Li<sub>2</sub>PtF<sub>6</sub> (lithium hexafluoroplatinate(IV)) (P-31m)
functional: r2SCAN+rVV10
formation energy: -2.31 eV/atom

KPb<sub>2</sub>FeO<sub>6</sub> (Pm)
functional: r2SCAN+U
net magnetic moment: 0.00 μB/atom

Ba<sub>4</sub>Ca<sub>2</sub>Bi<sub>3</sub> (I4/mmm)
functional: r2SCAN
volume: 41.3 Å³/atom

Cs<sub>2</sub>LiInF<sub>6</sub> (Fm-3m)
functional: r2SCAN
electronic permittivity: 2.36
lowest optical vibration at Γ: 85 cm⁻¹
highest vibration at Γ, with the longitudinal shift: 455 cm⁻¹

TlBi<sub>3</sub>O<sub>4</sub>Cl<sub>2</sub> (P4/mmm)
functional: r2SCAN+rVV10
net magnetic moment: 0.00 μB/atom

K2MgSn (P63/mmc)
functional: r2SCAN+rVV10
density: 2.58 g/cm³
energy above competing phases: 6 meV/atom
cohesive energy: 2.02 eV/atom

Pd<sub>6</sub>Se (P4/mmm)
functional: PBE
formation energy: -0.09 eV/atom

NaBaInP<sub>2</sub> (P2<sub>1</sub>/c)
functional: PBE
net magnetic moment: 0.00 μB/atom

Ca<sub>2</sub>EuPd<sub>4</sub>As<sub>4</sub> (Pmmm)
functional: r2SCAN
largest atomic moment: 6.74 μB
magnetisation: 0.00 T
size of the spin polarisation at Fermi level: 0.0 %
lead of parallel spins over the best other order: -7 meV per magnetic atom

EuGd<sub>3</sub>Al<sub>4</sub> (I4/mmm)
functional: PBE
net magnetic moment: 0.04 μB/atom

CaCu2Sn2 (C2/m)
functional: r2SCAN
formation energy: -0.34 eV/atom

NaCl-type neptunium monophosphide
functional: r2SCAN+rVV10
largest atomic moment: 3.49 μB
magnetisation: 0.96 T
size of the spin polarisation at Fermi level: 50 %
lead of parallel spins over the best other order: 28 meV per magnetic atom
experiment: ordered moment = 2.3 μB (NaCl type, for Np, larger of two moments in 3+3- structure)

Cu3PSe4 (Pmn21)
functional: r2SCAN
density: 5.47 g/cm³
energy above competing phases: -36 meV/atom
cohesive energy: 3.35 eV/atom

NaBF<sub>4</sub> (sodium tetrafluoroborate) (P6<sub>2</sub>22)
functional: r2SCAN
theoretical least direct gap: 8.83 eV

NaBaAs (P6<sub>3</sub>/mmc)
functional: HSEsol
theoretical least direct gap: 1.30 eV
density: 4.44 g/cm³
energy above competing phases: 56 meV/atom

Pb<sub>5</sub>Fe<sub>2</sub>O<sub>7</sub>Cl<sub>2</sub> (I4/mmm)
functional: r2SCAN+U+rVV10
density: 8.15 g/cm³
energy above competing phases: 42 meV/atom

K<sub>3</sub>NiOTe (P2<sub>1</sub>/m)
functional: r2SCAN
largest atomic moment: 0.66 μB
magnetisation: 0.00 T
lead of parallel spins over the best other order: -6 meV per magnetic atom

ThMnPO (P4/nmm), species: H2O
functional: r2SCAN+rVV10
energy given off on taking up H2O: 3.17 eV per molecule
mass that the first step takes up as H2O: 1.1 %

Cu<sub>2</sub>AlBSe<sub>4</sub> (I-4)
functional: HSE06
theoretical least direct gap: 2.64 eV

KNi<sub>2</sub>F<sub>5</sub> (C2/m)
functional: r2SCAN+rVV10
formation energy: -2.43 eV/atom

LiScTl (P63/mmc)
functional: r2SCAN
formation energy: -0.33 eV/atom

Ca<sub>5</sub>Ir<sub>9</sub>Si<sub>4</sub> (R-3m)
functional: r2SCAN
density: 11.15 g/cm³
energy above competing phases: 44 meV/atom
cohesive energy: 5.95 eV/atom
states at Fermi level: 0.36 per eV per atom

Rb<sub>2</sub>HfO<sub>3</sub> (Cmc2<sub>1</sub>)
functional: r2SCAN+rVV10
density: 4.87 g/cm³
cohesive energy: 5.45 eV/atom

LiClO4 (Cc)
functional: r2SCAN+rVV10
formation energy: -0.69 eV/atom
experiment: LiClO4 (Pnma): formation enthalpy = -381 kJ/mol, or -0.6581 eV/atom (298.15 K, evaluated thermochemical table)

KBiFe<sub>2</sub>O<sub>5</sub> (P4/mmm), transition: Néel
functional: r2SCAN+U fit to orders
Curie-Weiss temperature by the fit to orders: -1262 K
magnon bandwidth by the fit to orders: 112 meV
magnon speed by the fit to orders: 33.8 km/s

ordered KI<sub>0.75</sub>Br<sub>0.25</sub> (Pm-3m)
functional: r2SCAN+rVV10
density: 3.11 g/cm³
energy above competing phases: 14 meV/atom
cohesive energy: 2.94 eV/atom

Ag7Br9 (Imm2)
functional: HSEsol
formation energy: -0.35 eV/atom

ZrI2 (R-3)
functional: r2SCAN+rVV10
formation energy: -0.98 eV/atom
experiment: ZrI2 (phase not stated): formation enthalpy = -259 kJ/mol (298 K)

CaCuTeI (P3m1)
functional: HSE06
theoretical band gap: 2.40 eV

NaLi<sub>2</sub>AlF<sub>6</sub> (R3)
functional: r2SCAN
volume: 10.0 Å³/atom

Mg<sub>4</sub>Ir<sub>7</sub>As<sub>6</sub> (Im-3m)
functional: r2SCAN
density: 11.76 g/cm³
energy above competing phases: 6 meV/atom
cohesive energy: 4.85 eV/atom
states at Fermi level: 0.35 per eV per atom

BaNi<sub>3</sub>Zn<sub>5</sub> (Cmcm)
functional: r2SCAN+rVV10
density: 7.15 g/cm³
energy above competing phases: 114 meV/atom
cohesive energy: 2.95 eV/atom
states at Fermi level: 0.52 per eV per atom